DFT results

LDA run on Ga3Al2P5 in R3m, on the lattice of Ga3Al2As5 finished: calculated direct gap E_g,dir = 1.111 eV
HSE06@PBE run on ZnMgO2 in Pmn2_1, +1.6% biaxial strain in the (001) plane finished: calculated direct gap E_g,dir = 3.516 eV [experiment: ZnMgO2 (alloy, P63mc): band gap = 4.5 eV (film)]
PBE0 run on SnGeSi14 in P-42m finished: calculated direct gap E_g,dir = 1.542 eV
GW (G0W0 from PBE) run on ZnMg2CdS3Se in Cm finished: calculated direct gap E_g,dir = 3.215 eV
revTPSS run on Al2InScO6 in R3 finished: calculated direct gap E_g,dir = 3.606 eV
HSE06@PBE run on AlInPAs in Pmm2, at 1.5 GPa finished: calculated direct gap E_g,dir = 1.727 eV
HSE06 run on InAgSTe in P1 finished: calculated direct gap E_g,dir = 0.796 eV
GW (G0W0 from LDA) run on rhombohedral CsGeCl3 in R3m, +0.75% biaxial strain in the (0001) plane finished: calculated direct gap E_g,dir = 3.789 eV
HSE06@PBE run on ZnCdSSe in Cm, +1.5% biaxial strain in the (010) plane finished: calculated direct gap E_g,dir = 1.728 eV [experiment: Cd0.5Zn0.5S0.5Se0.5 (wurtzite, P63mc): band gap = 2.45 eV (film, 300 K, optical transmission)]
HSE06@PBE run on Y2O3 in R-3c, -0.75% biaxial strain in the (0001) plane finished: calculated direct gap E_g,dir = 6.365 eV [experiment: unstrained Y2O3 (Ia-3): band gap = 5.8 eV]
PBE run on ZrSSe in Cm (remark: doubtful: the gap is so narrow that the bands may be crossed or inverted) finished: calculated direct gap E_g,dir = 0.034 eV
r2SCAN run on AlGa2LuO6 in R3 finished: calculated direct gap E_g,dir = 3.977 eV
HSE06@PBE run on AlGa2P2Sb in I-4m2 finished: calculated direct gap E_g,dir = 1.135 eV
HSE06@PBE run on NbTaKNaO6 in R3 finished: calculated direct gap E_g,dir = 6.214 eV
HSE06@PBE run on BiLiF4 in R-3m finished: calculated direct gap E_g,dir = 5.855 eV
MS2 run on spinel Hf3N4 finished: calculated direct gap E_g,dir = 1.231 eV [experiment: Hf3N4 (I-43d): band gap = 1.8 eV (at an unstated temperature, by x-ray absorption and emission)]